With DFT (r2SCAN), we obtain for MnCo (#51) an electronic DOS in a window of about ±0.2 eV centered on the Fermi energy of 0.827 states/eV per atom and an average v$_F$ of 3.137 10⁵ m/s. Calculations on BiSbO4 (P1) with DFT-PBEsol yield a total (electronic + ionic) dielectric constant of 26.0. In experiments on BiSbO4 (C2/c), the static permittivity is 19.3 (powder, microwave dielectric measurement). Calculations on Pt4S3O (I-42m) with DFT-PBEsol yield a G$_H$ of 34.33 GPa, a VRH-averaged elastic modulus E of 95.94 GPa, a highest Γ-point phonon frequency of the simulation cell of 513.3 cm-1, a mixing energy relative to PtS and PtO in the P42/mmc structure of 14.62 meV atom⁻¹ and a VRH Poisson's ratio of 0.397. Calculations on TlAlPAs (#115) with MGGAC yield a directional harmonic mean hole mass ⟨1/m$_h$*⟩⁻¹ of 0.214 m₀. Calculations on Sc3SbSe2Te4 (R3m) with vdW-DF-cx (remark: doubtful: the gap is so narrow that the bands may be inverted) yield a directional harmonic mean hole mass ⟨1/m$_h$*⟩⁻¹ of 0.479 m₀. With DFT (r2SCAN), we obtain for AlInWO6 (P312) (-1% biaxial strain in the (10-10) plane) a V/N of 10.4 Å³ per atom. Calculations on half-Heusler ScAuSn (#216) (6 GPa) with DFT-PBEsol yield a V/N of 20.9 Å³ per atom. As measured, ScAuSn (F-43m) at ambient pressure has a volume of 22.04 Å³/atom (diffraction). Calculations on ZrAgPdAu (Pmmm) (on the lattice of ZrRhPdAu) with DFT (LDA) yield an electronic DOS in a window of about ±0.2 eV centered on the Fermi energy of 1.392 states/eV per atom and an average v$_F$ of 2.242 10⁵ m/s. With PET-OMAD-S (machine-learned potential), we obtain for Mg4RhPd (P4/mmm) a V/N of 17.1 Å³ per atom. With HSE06+D3(BJ), we obtain for Al$_4$SeS$_3$ (#8) a lowest Γ-point phonon frequency excluding acoustic modes (imaginary reported as negative) of 72.10 cm-1. Calculations on Ba2HFBr2 (P-4m2, tetragonal) with DFT (r2SCAN) yield a lowest Γ-point phonon frequency excluding acoustic modes (imaginary reported as negative) of 74.12 cm-1, an ε$_∞$ (isotropic average) of 3.373, a long-wavelength refractive index n$_∞$ averaged over polarisation directions of 1.837 and a birefringence n$_∥$ − n$_⊥$ relative to the optic axis of -0.008. With hybrid DFT (HSE06), we obtain for Sr$_2$Cr$_3$As$_2$O$_2$ (#119) (-2% (001) biaxial strain) a V/N of 17.1 Å³ per atom. With r2SCAN+D3(BJ), we obtain for Hf$_2$Se$_3$Te (#156) (uniaxially strained by -1.5% along [1$\bar{1}$00]) (remark: without LO-TO splitting) a top zone-centre optical mode of 226 cm-1. Calculations on PbZnSeTe (#9) with DFT (r2SCAN) (remark: doubtful: this method may have relaxed the cell to another structure than the given one) yield a total (electronic + ionic) dielectric constant of 18.0. Calculations on LaNb2Ru3 (P4/mmm) with DFT (r2SCAN) yield a unit-cell parameter a of 3.166 angstrom, a unit cell dimension c of 10.77 angstrom, a crystal density of 9.661 g/cm^3, a mean NN distance of 2.737 angstrom and an avg. distance from Nb to its 8 NNs of 2.702 angstrom. Calculations on Cd$_4$HgS$_3$Te$_2$ (#160) (strained +6.75% in shear between [11$\bar{2}$0] and [1$\bar{1}$00]) with Stillinger-Weber (force field) (remark: without LO-TO splitting) yield a top zone-centre optical mode of 356 cm-1. Calculations on Al$_4$NP$_2$As (#6) with DFT-PBEsol yield a θ$_D$ from elastic constants of 505.1 K. With PET-OMAD-S (machine-learned potential), we obtain for MgS$_2$ (#58) (remark: without LO-TO splitting) a top zone-centre optical mode of 493 cm-1. With PET-OMat-S (machine-learned potential), we obtain for SnGe$_3$ (#115) a V/N of 27.0 Å³ per atom. With DD-r2SCANH, we obtain for HfSiC$_2$ (#186) a computed minimum direct energy gap of 1.862 eV. Calculations on Sr$_2$GeO$_4$ (strontium orthogermanate) (#11) (6 GPa) with r2SCAN+D3(BJ)-ATM (remark: without LO-TO splitting) yield a top zone-centre optical mode of 785 cm-1. Calculations on TiMnIrSn (#216) with DFT-PBEsol (remark: doubtful: the gap is so narrow that the bands may be inverted) yield a directional harmonic mean hole mass ⟨1/m$_h$*⟩⁻¹ of 0.262 m₀. With AM05, we obtain for antiperovskite Sr3SnO (Pm-3m) (-1.6% uniaxial strain along [001]) a ΔE vs. the undeformed cell of 1.912 meV atom⁻¹ and a uniaxial stress (+ tensile, − compressive) of -1.428 GPa. With r2SCAN+D3(BJ), we obtain for Mg$_2$YSbO$_6$ (#148) a ΔE$_f$ of -2.78 eV per atom.